Computed values

titanium molybdenum indium carbide TiMoInC (space group No. 186)
functional: mTASK
computed E_gap: 0.00 eV

nickel
functional: TPSS
computed E_gap: 0.00 eV
experiment: band gap = 0 eV (a metal, no gap)

Cs₄Cu₄Tl₄BiSb₃ (space group No. 160)
functional: PET-OMat-S (machine-learned potential)
volume per atom: 35.0 Å³/atom

CsPtF6 (space group R-3m)
functional: r²SCAN
formation energy from the elements: -1.91 eV/atom

ScB₂C (space group No. 51)
functional: HISS
computed E_gap: 0.00 eV

W₄Ru₅Al intermetallic (space group No. 123), using the Ta₄Ru₅Al cell parameters
functional: r²SCAN
density of states N(E) averaged over approximately EF ± 0.2 eV: 1.053 states/eV per atom

Y₄RuNi₃ intermetallic (space group No. 139), I4/mmm chemical order, 42% hetero-pairs
functional: HSE
density of states N(E) averaged over approximately EF ± 0.4 eV: 0.484 states/eV per atom

Ca₂CoZnO₂S₂ (space group No. 156)
functional: optB88-vdW
remark: doubtful: it includes the strain energy of another functional's geometry
formation energy from the elements: -2.08 eV/atom

zirconium ruthenium silicide ZrRuSi (space group No. 189), ε_[11-20] = +3%, uniaxial
functional: WC
density of states N(E) averaged over approximately EF ± 0.2 eV: 0.499 states/eV per atom

strontium titanium oxide Sr₄Ti₃O₁₀ (space group No. 139), under +1.5% shear between [110] and [001]
functional: r²SCAN
computed E_gap: 2.27 eV
experiment: Sr4Ti3O10 (I4/mmm): band gap = 3.39 eV (film, 49.3 nm, in the basal plane, ellipsometry and reflectivity)

Ag₂PbSSe₂ (space group No. 36)
functional: rSCAN
remark: doubtful: it includes the strain energy of another functional's geometry
formation energy from the elements: -0.17 eV/atom

W2Mo2Se3Te5 (space group P3m1), -4.5% biaxial strain in the (0001) plane
functional: rSCAN
harmonic average of the effective mass of holes over crystal directions: 0.557 mₑ

strontium vanadium fluoride SrVF₆ (space group No. 225), using the SrMoF₆ cell parameters
functional: GGA-PBEsol
density of states N(E) averaged over approximately EF ± 0.2 eV: 1.006 states/eV per atom
spin polarisation of the electronic states near the Fermi level: 100 %
shear modulus (VRH average): 15.40 GPa
Young's modulus (Voigt–Reuss–Hill average): 39.95 GPa
elastic tensor component C11: 73.69 GPa
elastic tensor component C12: 12.43 GPa

antimony sulfide (space group No. 167), at 1 gigapascals
functional: HSEsol
computed E_gap: 1.53 eV
experiment: Sb2S3 (orthorhombic, Pnma) at ambient pressure: band gap = 1.72 eV (298 K, direct)

MnCo₂PtNi₄ intermetallic (space group No. 123)
functional: OFR2
computed E_gap: 0.00 eV

Ca2Ni4AgP3 (space group P-4m2)
functional: HSE
remark: doubtful
density of states N(E) averaged over approximately EF ± 0.2 eV: 0.351 states/eV per atom

lead zinc sulfide Pb₃ZnS₄ (space group No. 215)
functional: HSE
computed E_gap: 0.77 eV

CoNi3Sn2 (space group P-3m1)
functional: DFT-LDA
computed E_gap: 0.00 eV

lead zinc sulfide Pb₃Zn₅S₈ (space group No. 156)
functional: HSE
computed E_gap: 0.74 eV

europium (space group No. 194)
functional: HSE12s
aggregate shear-wave velocity VS: 1.066 km s⁻¹
θD^el: 94.33 K
experiment: Eu (Im-3m): transverse speed of sound = 1.237 km/s (293 K); Eu (bcc, Im-3m): Debye temperature = 127 K (0 K)

Pb4S2SeTe (space group R3m), R3m order with 10% unlike pairs
functional: SevenNet-0 (machine-learned potential)
formation energy from the elements: -0.51 eV/atom

Fe3Cu2Co2 (space group C2/m)
functional: GGA-PBEsol
density of states N(E) averaged over approximately EF ± 0.2 eV: 0.849 states/eV per atom
spin polarisation of the electronic states near the Fermi level: -51.59 %
highest spin moment of any atom: 2.432 μB

UCu₂P₂O₁₀ (space group No. 12)
functional: PBEsol+U+D3(BJ)
net spin moment: 0.00 Bohr magnetons per atom

niobium rhenium telluride NbReTe₄ (space group No. 59)
functional: PET-OMat-S (machine-learned potential)
remark: doubtful: it includes the strain energy of another functional's geometry
formation energy from the elements: -0.23 eV/atom